tetragonal Al₇Mn₄ (space group I4/mmm, tetragonal) was studied in DFT (r2SCAN), where its atomic volume equals 14.4 A^3/atom.

The (100) surface of NiV2O6 (space group C2/c) was studied in r2SCAN+U+rVV10, where its semilocal ionisation potential IP = E_vac − EV equals 9.17 eV and its semilocal EA equals 6.36 eV.

Bi2O(SeO3)2 (space group P-1) was studied in HSE06+D3, where its calculated VBM–CBM gap equals 4.06 eV.

cubic BeFe₂W (space group Fm3̄m, cubic) was studied in hybrid DFT (HSE06), where its calculated VBM–CBM gap equals 0.00 eV.

ZrN (space group P63/mmc) was studied in DFT (PBEsol), where its bulk modulus B0 equals 267 GPa. Measurements on ZrN (Fm-3m) find a bulk modulus of 248 GPa.

hexagonal Dy₂NaO₄Rb (space group P6₃/mmc, hexagonal) was studied in DFT (PBEsol), where its ΔEf equals -2.78 eV atom⁻¹.

cubic Na₂O₁₂S₃Sn₂ (space group I2₁3, cubic) was studied in DFT (PBEsol), where its bulk modulus B0 equals 32 GPa.

rhombohedral AlBiO₆SrTi (space group R3, rhombohedral) was studied in DFT (r2SCAN), where its atomic volume equals 11.4 A^3/atom.